Simulation summary

With rigid-ion Morse (force field), we obtain for rhombohedral SnCaO3 in R-3, rhombohedral (-3% uniaxial strain along [11-20]) an average volume per atom of 13.2 Å3/atom. In the lab, unstrained SnCaO3 (R-3) shows a volume of 13.29 Å³/atom (diffraction).
Calculations on hexagonal NiBa in P63/mmc, hexagonal with DFT (PBEsol) yield an average volume per atom of 25.7 Å3/atom.
With DFT-LDA, we obtain for RbKBaSrCl6 in R3 an average volume per atom of 31.2 Å3/atom.
With DFT (PBEsol), we obtain for tetragonal Zn2CoZr3 in P4/mmm, tetragonal (remark: not the ground state; doubtful) an average volume per atom of 17.0 Å3/atom.
Calculations on hexagonal Pd2Mg3Sr in P6/mmm, hexagonal with OFR2 yield an average volume per atom of 21.4 Å3/atom.
Calculations on rhombohedral TlPF6 in R-3m, rhombohedral with DFT-LDA yield an average volume per atom of 13.0 Å3/atom. In the lab, TlPF6 (Pa-3) shows a volume of 15.64 Å³/atom (diffraction).
Calculations on tetragonal Pd4Se in P-421c, tetragonal (-2% biaxial strain in the (001) plane) with r2SCAN+SOC yield an average volume per atom of 15.7 Å3/atom.
Calculations on SrAl2 in Imma with TM yield an average volume per atom of 24.3 Å3/atom.
With HSE06 hybrid DFT, we obtain for V2Co3 in Immm (at 12 GPa) (remark: doubtful: it relaxed to a cell whose proportions differ from the given one's by over 8%) an average volume per atom of 10.6 Å3/atom.
Calculations on Ti3MoN4 in P-6m2 with DFT (PBEsol) yield an average volume per atom of 9.6 Å3/atom.
Calculations on orthorhombic Pt2Ti2Mg in Immm, orthorhombic with PET-OMat-S (machine-learned potential) yield an average volume per atom of 17.0 Å3/atom.
With DFT (PBEsol), we obtain for tetragonal La2SrTe2F4 in I4/mmm, tetragonal an average volume per atom of 20.5 Å3/atom.
Calculations on monoclinic Zn2MgO3 in Cc, monoclinic with WC yield an average volume per atom of 11.9 Å3/atom.
With SCAN, we obtain for PdSb2 in Pnnm an average volume per atom of 23.4 Å3/atom. Experiment gives PdSb2 (Pa-3) a volume of 22.45 Å³/atom (diffraction).
Calculations on hexagonal NbSi2C3 in P63mc, hexagonal with r2SCAN+SOC yield an average volume per atom of 11.6 Å3/atom.
Calculations on rhombohedral Mg7Se3Te4 in R3m, rhombohedral with r2SCAN meta-GGA yield an average volume per atom of 30.4 Å3/atom.
Calculations on SrAg2PbCl6 in R-3 (at 1.5 GPa) with r2SCAN+rVV10 yield an average volume per atom of 26.7 Å3/atom.
Calculations on rhombohedral ordered In0.25Ga0.75As0.25Sb0.75 in R3m, rhombohedral with PET-OMAD-S (machine-learned potential) yield an average volume per atom of 28.5 Å3/atom.
With r2SCAN meta-GGA, we obtain for monoclinic InAgS2 in C2/m, monoclinic an average volume per atom of 24.0 Å3/atom. In experiments on InAgS2 (R-3m), the volume is 19.76 Å³/atom (diffraction).
With r2SCAN meta-GGA, we obtain for hexagonal CdMg2BN3 in P63/mmc, hexagonal an average volume per atom of 13.7 Å3/atom.
Calculations on Ir with GFN1-xTB (tight binding) yield an average volume per atom of 15.3 Å3/atom. Experimentally, it has a volume of 14.15 Å³/atom (diffraction).
Calculations on V2Co3Al in P4/mmm with HISS (remark: doubtful) yield an average volume per atom of 12.4 Å3/atom.
With r2SCAN meta-GGA, we obtain for tetragonal TiScMg in P4/nmm, tetragonal an average volume per atom of 21.1 Å3/atom.
With r2SCAN meta-GGA, we obtain for rhombohedral ZnPt3CaSr in R3m, rhombohedral (+0.75% uniaxial strain along [1-100]) an average volume per atom of 19.2 Å3/atom.
Calculations on triclinic Pb2SnO4 in P1, triclinic (+3% biaxial strain in the (001) plane) with r2SCAN+rVV10 yield an average volume per atom of 18.2 Å3/atom.
With r2SCAN meta-GGA, we obtain for BaAg2SnO4 in I222 an average volume per atom of 16.6 Å3/atom.
Calculations on monoclinic Al3Zn in C2/m, monoclinic with HSE12s+SOC yield an average volume per atom of 16.2 Å3/atom.
With r2SCAN-L, we obtain for Ta2TiMo3 in P4/mmm an average volume per atom of 16.5 Å3/atom.
With DFT (PBEsol), we obtain for tetragonal Cu2ZrNb in P4mm, tetragonal an average volume per atom of 15.8 Å3/atom.
Calculations on tetragonal Co2Pt5Ni in I4/mmm, tetragonal with DFT (PBEsol) yield an average volume per atom of 13.5 Å3/atom.
With r2SCAN meta-GGA, we obtain for CsNbCl6 in R-3 (remark: doubtful: two programs disagree under PBEsol) an average volume per atom of 30.0 Å3/atom.
Calculations on tetragonal InPt2TiCa in I-4m2, tetragonal with PET-MAD-S 1.6 (machine-learned potential) yield an average volume per atom of 20.8 Å3/atom.